Na2TlSbSe4 (I-42m) / PBEsol / ΔHf -0.52 eV atom⁻¹
KAlSe₂ (I-42d, No. 122) / LAK / mean atomic volume 29.1 A^3/atom
CoSn₂ (I4/mcm, No. 140), +2.4% uniaxial strain along [100], other dimensions held / LDA (VWN) / D(E) averaged from about 0.2 eV below to about 0.2 eV above EF 0.516 states/eV per atom
CsRbBr₂F₂ (I4mm, No. 107), at 4 GPa / PET-MAD-S 1.6 (machine-learned potential) / mean atomic volume 25.3 A^3/atom
Al₄SbP₃ (P2₁, No. 4) / PBEsol / ΔHf -0.30 eV atom⁻¹
Sc₂AlN₃ (C2/m, No. 12) / PBEsol / ΔHf -1.75 eV atom⁻¹
Be2GeTiP4 (I-4) / MACE-MPA-0 (machine-learned potential) / mean atomic volume 18.6 A^3/atom
Zn₃CdS₄ (P-43m, No. 215) / r2SCAN / mean atomic volume 20.9 A^3/atom
cubic SrF2 (Fm-3m) / PBEsol / mean atomic volume 16.0 A^3/atom [experiment: volume = 15.54 Å³/atom (diffraction)]
PtAlSi (F-43m, No. 216) / PET-OMAD-S (machine-learned potential) / mean atomic volume 16.2 A^3/atom
AgGaTe₂ (R3m, No. 160) / vdW-DF-cx (remark: without LO-TO splitting) / highest-frequency Γ mode without LO–TO splitting 212 cm^-1
AuAlS₂ (R-3m, No. 166) / rev-vdW-DF2 / calculated lowest direct bandgap 2.089 eV
CaAu₂P₄ (I4/mmm, No. 139) / r2SCAN / D(E) averaged from about 0.2 eV below to about 0.2 eV above EF 0.302 states/eV per atom
ScIrPdIn (I-4m2, No. 119) / r2SCAN / lowest zone-center optical phonon frequency (negative if imaginary) 105.5 cm^-1
Ca2In4Si3Ge (Cm) / PBEsol / aggregate compressional wave velocity VP 4.316 km/s / polycrystalline transverse sound velocity 2.421 km/s / Debye temperature from elastic wave velocities 278.8 K
Mg3Zn2S3Se2 (R3m) / PET-OMat-S (machine-learned potential) / incompressibility 55 GPa
Zr₂VW (R-3m, No. 166) / PBEsol+DMFT / largest long-lived d-shell local moment in the paramagnetic state 2.364 μ_B / instantaneous d-shell moment (maximum over sites) 2.803 μ_B
L12-ordered Au₃Cu / mBEEF / calculated band gap 0.00 eV [experiment: band gap = 0 eV (ordered L1_2, metallic, no gap)]
LaTaSbO (P4/nmm) / MACE-MPA-0 (machine-learned potential) / G_Hill 47.12 GPa / Young's modulus (Voigt–Reuss–Hill average) 122.9 GPa / C11 180.7 GPa / C12 116.0 GPa / C13 79.24 GPa / C33 103.0 GPa
GaAl₃PAs₃ (Cm, No. 8), -0.5% biaxial strain in the (010) plane / r2SCAN (remark: without LO-TO splitting) / highest-frequency Γ mode without LO–TO splitting 423 cm^-1
Sr₂ZnGa₃ (Cm, No. 8) / mBEEF (remark: doubtful: it includes the strain energy of another functional's geometry) / ΔHf -0.44 eV atom⁻¹
NbAu₂ (I4/mmm, No. 139) / BEEF-vdW / mean atomic volume 18.1 A^3/atom [experiment: NbAu2 (P6/mmm): volume = 16.89 Å³/atom (diffraction)]
CaZn₅Te₆ (P-31m, No. 162) / r2SCAN / crystal density 6.213 g/cm^3 / mean distance to the closest neighbouring atom 2.891 Å / a-axis lattice constant 7.155 Å / c-axis length 6.828 Å / mean bond length at the Ca site for 6-fold coordination 3.062 Å / mean bond length at the Zn site for 6-fold coordination 2.909 Å
Ti₂RuCu (Fm-3m, No. 225) / LDA (remark: without LO-TO splitting) / highest-frequency Γ mode without LO–TO splitting 259 cm^-1